Simulation summary

ScHO2 in No. 36 / rev-vdW-DF2 / V/N: 10.6 A^3/atom
monoclinic HfO2 / MACE-MPA-0+D3(BJ) (machine-learned potential) / V/N: 11.6 A^3/atom; vs lab value: volume 11.53 Å³/atom (diffraction)
rock-salt MgTe / PET-OMAD-S (machine-learned potential) / V/N: 25.7 A^3/atom; vs lab value: MgTe (P63mc): volume 32.42 Å³/atom (diffraction)
In2GaAlP4 in No. 8 / PBEsol / V/N: 22.7 A^3/atom
HfTi3O8 in Amm2 / PBEsol / V/N: 10.9 A^3/atom
YScGa2O6 in No. 146 / revPBE / V/N: 11.9 A^3/atom
Hf2SiGeO8 in P-1 / MACE-MPA-0+D3(BJ) (machine-learned potential) / V/N: 10.4 A^3/atom
Ca4PAsI2 in No. 12 / PBE+D3(BJ) / V/N: 29.4 A^3/atom
ScInAlN3 in No. 44 / PET-OMAD-S (machine-learned potential) / V/N: 10.7 A^3/atom
Mn2Sb in No. 129 / PBEsol (remark: not the ground state) / V/N: 15.4 A^3/atom
Al4B4N4AsP3 in No. 187 / PBE+D3(BJ) / V/N: 14.3 A^3/atom
CuGaI2Br2 in No. 12 / PBE+D3(BJ) / V/N: 27.6 A^3/atom